Simulation summary

## rhombohedral LaGaTe₂ (space group R-3m, No. 166), temperature: 300, grain: 20
hybrid DFT (HSE06) results
lattice thermal conductivity along c at 300 K by the Boltzmann equation in HSE06: 0.65 W/(m K)

## tetragonal Na₂Zn₂O₃ (space group P4₃2₁2, No. 96), temperature: 300
hybrid DFT (HSE06) results
lattice thermal conductivity along c at 300 K by the Boltzmann equation in HSE06: 4.00 W/(m K)

## chalcopyrite BeSiAs₂ (space group I-42d, No. 122), temperature: 300
hybrid DFT (HSE06) results
lattice thermal conductivity along c at 300 K by the Boltzmann equation in HSE06: 140.33 W/(m K)

## orthorhombic NaTa₃O₈ (space group Ibam, No. 72), temperature: 300
hybrid DFT (HSE06) results
lattice thermal conductivity along c at 300 K by the Boltzmann equation in HSE06: 2.69 W/(m K)

## orthorhombic ZnAlPSe (space group Pmm2, No. 25), temperature: 300, grain: 20
hybrid DFT (HSE06) results
lattice thermal conductivity along c at 300 K by the Boltzmann equation in HSE06: 17.12 W/(m K)

## chalcopyrite CuGaS2 (space group I-42d), temperature: 300
hybrid DFT (HSE06) results
lattice thermal conductivity along c at 300 K by the Boltzmann equation in HSE06: 10.18 W/(m K)
measured: thermal conductivity = 9.3 W/(m K) (295 K)

## chalcopyrite CuAlTe₂, temperature: 300
hybrid DFT (HSE06) results
lattice thermal conductivity along c at 300 K by the Boltzmann equation in HSE06: 8.47 W/(m K)
measured: thermal conductivity = 0.032 W/(cm K) (chalcopyrite)

## monoclinic Cu₂ZnSiSe₂S₂ (space group Pc, No. 7), temperature: 300
hybrid DFT (HSE06) results
lattice thermal conductivity along c at 300 K by the Boltzmann equation in HSE06: 4.32 W/(m K)

## tetragonal Na₂BaGeO₄ (space group I-42m, No. 121), temperature: 300
hybrid DFT (HSE06) results
lattice thermal conductivity along c at 300 K by the Boltzmann equation in HSE06: 1.59 W/(m K)

## antiperovskite Na₃OBr, temperature: 300
hybrid DFT (HSE06) results
lattice thermal conductivity along c at 300 K by the Boltzmann equation in HSE06: 1.99 W/(m K)

## ZnSb4O9 (space group P2/c), temperature: 300
hybrid DFT (HSE06) results
lattice thermal conductivity along c at 300 K by the Boltzmann equation in HSE06: 4.30 W/(m K)

## monoclinic Ag₂Al₂SeS₃ (space group C2, No. 5), temperature: 300
hybrid DFT (HSE06) results
lattice thermal conductivity along c at 300 K by the Boltzmann equation in HSE06: 1.38 W/(m K)